Calculated properties

compound; symmetry; system; lab value; method; V/N [Å3/atom]
Rb4Pd3Ni3S8; C2; -; -; DFT-PBE; 24.8
tetragonal Sr₂Hf₂O₅Te; I422; at 2 GPa; -; DFT (r2SCAN); 16.4
B1 SiC; -; -; SiC (51-layer polytype, R3m): volume = 10.34 Å³/atom (diffraction); DFT (r2SCAN); 8.2
rhombohedral NaNbN₂; R-3m; +2% uniaxial strain along [1-100]; -; DFT-PBE; 12.3
monoclinic ordered PdGe₀.₂₅Si₀.₇₅; Pm; +1% uniaxial strain along [100]; -; DFT-PBE; 15.5
Li2HN; R3m; -; -; DFT (r2SCAN); 8.2
cubic NiFe₂; Fm-3m; -; -; DFT-PBEsol; 13.1
monoclinic TiNb₂Mo₅; Cm; -0.8% biaxial strain in the (001) plane; -; MACE-MPA-0 (machine-learned potential); 16.2
trigonal ordered MoSSe₀.₅Te₀.₅; P3m1; -; -; PBE+D3(BJ); 19.4
monoclinic ordered Hf₀.₂₅Ti₀.₇₅Si; Pm; Pm order with 40% unlike pairs; -; PET-OMAD-S (machine-learned potential); 15.1
orthorhombic Ca₂GaSi; Amm2; -; -; rev-vdW-DF2; 25.0
pyrite-type ZnSe₂; Pa-3; -; -; PET-OMAD-S (machine-learned potential); 20.2
monoclinic Hf₄CoCu; C2/m; -1.5% uniaxial strain along [010]; -; DFT-PBE; 18.2
trigonal CdZn₂Se₃; P3m1; +0.5% uniaxial strain along [11-20]; -; DFT-PBE; 25.6
rhombohedral CuV₃O₇; R-3; -; -; PBE+U; 11.7
monoclinic Al₆N₅P; Cm; -; -; DFT-PBE; 12.1